First-principles data

Compound & Symmetry & Case & Method & Remark & Result & experimental value \\
\hline
tetragonal BaPbSn2O6 & P42/mcm & - & SevenNet-0 (machine-learned potential) & - & V/N 14.4 A^3/atom & - \\
GaSn2N & P63/mmc & - & DFT (PBE) & - & ΔEf 0.33 eV/atom & - \\
trigonal Au3Pd2Cu2Al2 & P3m1 & - & EAM (force field) & without LO-TO splitting & maximum zone-center phonon frequency (no LO-TO splitting) 237 cm-1 & - \\
tetragonal FeCoPtNi & P4mm & - & DFT (PBE) & - & V/N 12.5 A^3/atom & - \\
rhombohedral In4Ga3Sb6As & R3m & - & PET-OMat-S (machine-learned potential) & - & V/N 32.7 A^3/atom & - \\
cubic Au2NiSn & Fm-3m & - & MACE-MPA-0 (machine-learned potential) & - & ΔEf 0.06 eV/atom & - \\
tetragonal CsPbI3 & I4/mcm & uniaxial strain ε = +2.4% along [100] & DFT (PBEsol) & - & V/N 47.3 A^3/atom & unstrained CsPbI3 (Pnma): volume = 47.46 Å³/atom (295 K, diffraction) \\
hexagonal ZrC & P63/mmc & initial structure: P63/mmc & PET-OMat-S (machine-learned potential) & - & E − E_rocksalt 183.2 meV atom⁻¹ & - \\
Fe2CoPt3Ni2 & Cmmm & - & DFT (PBEsol) & - & unit cell dimension a 7.240 Å; unit-cell parameter b 7.543 Å; lattice parameter c 3.684 Å; theoretical density 14.41 g/cm3; ⟨dNN⟩ 2.556 Å & - \\
cubic ordered Si0.375Ge0.625 & P-43m & - & rSCAN & without LO-TO splitting & maximum zone-center phonon frequency (no LO-TO splitting) 411 cm-1 & - \\
Ag2TaNbO6 & R-3 & - & DFT (PBEsol) & - & theoretical density 8.144 g/cm3; ⟨dNN⟩ 2.063 Å; unit cell dimension a 5.470 Å; lattice parameter c 13.82 Å; mean bond length between the Ag site and its 3 nearest neighbours 2.353 Å & - \\
GaBP2 & P-3m1 & - & DFT (PBEsol) & - & D(E) averaged from about 0.2 eV below to about 0.2 eV above EF 0.307 states/eV per atom & - \\